Simulation summary

## SnS2 (I-42d)
PET-MAD-S 1.6+D3(BJ) (machine-learned potential) results
remark: doubtful: it relaxed to a cell whose proportions differ from the given one's by over 8%
volume: 26.9 Å³ per atom

## tetragonal InAgTe2 (P-421m, No. 113)
PBEsol+SOC results
remark: doubtful
N(E) within ~0.2 eV of EF: 0.254 states/eV per atom

## monoclinic ZnCdO2 (Cm, No. 8)
PET-OMAD-S (machine-learned potential) results
volume: 13.8 Å³ per atom

## B20 nickel monosilicide
r2SCAN results
ν_VRH: 0.395
polycrystalline longitudinal sound velocity: 6.379 km/s
shear sound speed (polycrystalline): 2.659 km/s
Debye temperature (elastic): 401.0 K
lab value: NiSi (Pnma): Debye temperature = 497 K (single crystal, calorimetric, T^3 term of the low-temperature specific heat)